First-principles data

As measured, Rb2S (Fm-3m) has a density of 2.9 g/cm³ and a = 7.65 Å. Calculations on antifluorite rubidium sulfide with DFT-PBEsol yield a density of 2.979 g/cm3, an average nearest-neighbor distance of 3.325 Å, a length of lattice vector a of 7.678 Å and an average nearest-neighbor distance at the 8-coordinate S site of 3.325 Å.
Experimentally, ZnSe (F-43m) has a density of 5.26 g/cm³ (cubic) and a = 5.674 Å (zincblende). With DFT-PBEsol, we obtain for zinc selenide (ZnSe) a density of 5.348 g/cm3, an average nearest-neighbor distance of 2.442 Å, a length of lattice vector a of 5.639 Å and an average nearest-neighbor distance at the 4-coordinate Se site of 2.442 Å.
With DFT-PBEsol, we obtain for HfScN2 (space group P4/mmm) a density of 9.332 g/cm3, an average nearest-neighbor distance of 2.232 Å, an average distance d_avg from Hf to the 6 nearest atoms of 2.236 Å and an average distance d_avg from Sc to the 6 nearest atoms of 2.236 Å.
With DFT-PBEsol, we obtain for Ca2AsBr (space group R-3m) a density of 3.558 g/cm3, an average nearest-neighbor distance of 2.945 Å, a length of lattice vector a of 4.268 Å, a lattice parameter c of 20.86 Å and an average nearest-neighbor distance at the 6-coordinate Br site of 3.181 Å.
When Pb2MgWO6 (C2221) is measured, the density is 9190 kg/m³, or 9.19 g/cm³. Calculations on Pb2MgWO6 (space group Fm-3m) with DFT-r2SCAN yield a density of 9.407 g/cm3, an average nearest-neighbor distance of 2.119 Å, a length of lattice vector a of 7.976 Å and an average nearest-neighbor distance at the 12-coordinate Pb site of 2.821 Å.
In the lab, unstrained ZrN (cubic, Fm-3m) shows a density of 7.09 g/cm³ (298 K). Calculations on rock-salt zirconium nitride (space group Fm-3m) (+1.5% strain applied along the [110] axis) with DFT-PBEsol yield a density of 7.364 g/cm3, an average nearest-neighbor distance of 2.272 Å, a minimum first-shell coordination distance d_min of N of 2.272 Å, a maximum first-shell bond length around nitrogen of 2.285 Å and an average transverse strain of -0.438 %.
Measurements on Li3Ga2 (R-3m) find a = 4.367, c = 13.896 Å (diffraction). With DFT-PBEsol, we obtain for Li3Ga2 (space group R-3m) a density of 3.635 g/cm3, an average nearest-neighbor distance of 2.638 Å, a length of lattice vector a of 4.306 Å, a lattice parameter c of 13.68 Å and an average nearest-neighbor distance at the 14-coordinate Ga site of 2.840 Å.
As measured, Li3Sb (Fm-3m) has a density of 3.29 g/cm³ (β) and a = 6.56 Å (β, cubic). Calculations on lithium antimonide (Li3Sb) (space group Fm-3m) with DFT-PBEsol yield a density of 3.461 g/cm3, an average nearest-neighbor distance of 2.811 Å, a length of lattice vector a of 6.492 Å and an average nearest-neighbor distance at the 8-coordinate Li site of 2.811 Å.
Calculations on B4C3 (space group R-3m) with DFT-PBEsol yield a density of 3.007 g/cm3, an average nearest-neighbor distance of 1.611 Å, a length of lattice vector a of 2.702 Å, a lattice parameter c of 20.78 Å and an average nearest-neighbor distance at the 4-coordinate B site of 1.683 Å.
In experiments on unstrained La (fcc, Fm-3m), the density is 6.15 g/cm³ (293 K). With DFT-PBEsol, we obtain for fcc lanthanum (+2% (001) biaxial strain) a density of 6.739 g/cm3, an average nearest-neighbor distance of 3.626 Å, a minimum first-shell coordination distance d_min of La of 3.626 Å, a maximum first-shell bond length around lanthanum of 3.684 Å and a strain perpendicular to the (001) plane of -1.222 %.
With DFT-PBEsol, we obtain for Mg4Ag4BiSb3 (space group P-43m) a density of 6.642 g/cm3, an average nearest-neighbor distance of 2.801 Å, a length of lattice vector a of 6.509 Å, an average distance d_avg from Sb to the 4 nearest atoms of 2.801 Å and an average distance d_avg from Bi to the 4 nearest atoms of 2.871 Å.
In the lab, BeF2 (amorphous, glass) shows a density of 1.982 g/cm³. Calculations on BeF2 (space group Fm-3m) with DFT-r2SCAN yield a density of 3.384 g/cm3, an average nearest-neighbor distance of 1.957 Å and a minimum nearest-neighbour distance for Be of 1.957 Å.